Within PET-OMat-S (machine-learned potential), Ti2ZrMoC4 (space group C2/m) is found to have a G_VRH of 171.8 GPa, a Young's modulus (Voigt–Reuss–Hill average) of 421.6 GPa, a Voigt-Reuss-Hill Poisson ratio ν_VRH of 0.227, a speed of sound (longitudinal, polycrystalline) of 8.772 km s⁻¹, a polycrystalline shear wave velocity of 5.212 km s⁻¹ and a θD from elastic constants of 775.8 K.
As measured, LiBiO2 (Ibam) has a volume of 14.51 Å³/atom (diffraction). LiBiO₂ (space group P2₁/m, No. 11) was studied in rev-vdW-DF2, where its mean atomic volume equals 14.7 Å³ per atom.
Within BEEF-vdW, Y₂Sc₂BiTe₃ (space group Cmmm, No. 65) is found to have a formation energy per atom of -1.04 eV per atom.
CdZn₅ (space group Cmmm, No. 65) was studied in WC, where its density of electronic states g(E) within roughly 0.2 eV on either side of the Fermi level equals 0.299 states/eV per atom.
Within HSE06, CaSc₂Te₄ (space group I422, No. 97) (remark: doubtful: the cell is unstable against strain in DFT) is found to have a C11 of 18.51 GPa, a C12 of 28.50 GPa, a C13 of 12.23 GPa, a C33 of 84.46 GPa and a C44 of -5.63 GPa.
Mo₃ReSe₄Te₄ (space group Pm, No. 6) (uniaxial strain ε = +0.5% along [010]) was studied in r2SCAN+rVV10, where its longest Te bond length in the first coordination shell equals 2.759 Å and its mean transverse strain ε_trans equals -0.160 %.
Within PBEsol, Y₂MnS₄ (space group Cmc2₁, No. 36) (ferromagnetic (001) planes stacked antiferromagnetically) is found to have a largest on-site spin moment of 4.090 μB and an E − EFM (FM-initialized reference) of -9.20 meV per Mn atom.
Within HSE06, MoPt₅ (space group P6̄2m, No. 189) (remark: doubtful: it includes the strain energy of another functional's geometry) is found to have a formation energy per atom of -0.20 eV per atom.
MnIr₂Ge (space group Fm3̄m, No. 225) was studied in r²SCAN, where its density ρ equals 15.11 g/cm3, its mean distance to the closest neighbouring atom equals 2.634 Å, its cell length a equals 6.083 Å and its ⟨d⟩ from the Mn site to its 8 NNs equals 2.634 Å.
ZnSnO₃ (space group P4/mbm, No. 127) was studied in TASK, where its direction-averaged hole mass mh (harmonic mean) equals 1.585 mₑ and its median optical transition energy equals 9.628 eV.
Within optB88-vdW, C₂N₄O₄S₃ (space group C2/c, No. 15) (at 4.5 gigapascals) is found to have a direction-averaged hole mass mh (harmonic mean) of 2.264 mₑ.
Within r²SCAN, NbRuSi (space group Pnma) is found to have a formation energy per atom of -0.73 eV per atom.